Simulation summary

Task: estimate the r2SCAN meta-GGA result for Ba3Sr6In [P21/m].
Answer: cell volume per atom 55.1 A^3/atom

Q: What does r2SCAN meta-GGA give for the potassium strontium uranium oxide K4SrU3O12 [Im-3m]?
A: The zz component of the K electric-field-gradient tensor in its principal axis system is 0.96 ×10²¹ V/m², the EFG asymmetry parameter η at the K site is 0.00, the K quadrupolar coupling constant CQ (absolute value) is 1.40 MHz, the position of the highest-frequency peak in the potassium NQR spectrum is 0.702 MHz, the zz component of the Sr electric-field-gradient tensor in its principal axis system is 0.00 ×10²¹ V/m² and the zz component of the U electric-field-gradient tensor in its principal axis system is 38.5 ×10²¹ V/m².

Task: estimate the r2SCAN meta-GGA result for HfZr2Co2 [P4/mbm].
Answer: density of electronic states at εF 1.11 per eV per atom

Task: estimate the r2SCAN meta-GGA result for the barium gallium tin germanide Ba2Ga4SnGe3 [P-4m2].
Answer: formation enthalpy -0.39 eV per atom

Q: What does r2SCAN+rVV10 give for the potassium magnesium cadmium arsenide KMg2Cd2As3 [R-3m]?
A: The cell volume per atom is 25.2 A^3/atom.

Task: estimate the r2SCAN+rVV10 result for C5H3Cl2HgI2N [C2/c].
Answer: cell volume per atom 19.1 A^3/atom
Experimentally, C5H3Cl2HgI2N (C2/c) has a volume of 19.44 Å³/atom (110 K, diffraction).

Q: What does r2SCAN meta-GGA give for SrPd4Pt intermetallic [Cmmm]?
A: The CIELAB lightness is 82, the CIE 1976 a* coordinate is 0.00, the colour coordinate b* is 2 and the CIELAB chroma C* is 2.

Task: estimate the r2SCAN+rVV10 result for the cesium gallium selenide Cs3GaSe3 [P21/c].
Answer: energy spacing of the two uppermost valence bands 0.00 eV

Q: What does r2SCAN+rVV10 give for Ti2SeS3 [R-3m]?
A: The small-sphere absorption in water over the 400–700 nm range is 15 μm²/μm³ and the small-sphere absorption in water over the 700–1350 nm range is 3.2 μm²/μm³.

Task: estimate the r2SCAN+rVV10 result for the rubidium indium neptunium iodide RbIn2NpI6 [R3].
Answer: in-plane (ab) hole effective mass 0.81 m_e and hole effective mass along the c axis 1.4 m_e

Task: estimate the r2SCAN meta-GGA result for the potassium chromium oxide K2Cr3O10 [P21/c].
Answer: energy spacing of the two uppermost valence bands 0.00 eV

Q: What does r2SCAN meta-GGA give for Ca3Cu4Zn4 intermetallic [Immm]?
A: The small-sphere absorption in water over the 400–700 nm range is 28 μm²/μm³ and the small-sphere absorption in water over the 700–1350 nm range is 2.9 μm²/μm³.